Calculated properties

Experiment gives IrSn2 (Fm-3m) a volume of 21.22 Å³/atom (diffraction). MS2 gives IrSn2 [Fm-3m] a cell volume per atom of 21.1 Å3/atom.

r2SCAN meta-GGA predicts that TaW5 [Cmmm] (pressurized to 3 GPa) has a cell volume per atom of 16.0 Å3/atom.

GGA-PBEsol gives ZnYSn2 [I4/mmm] a cell volume per atom of 22.5 Å3/atom.

r2SCAN meta-GGA gives In2Ga2AlSb5 [I-4m2] a cell volume per atom of 31.5 Å3/atom.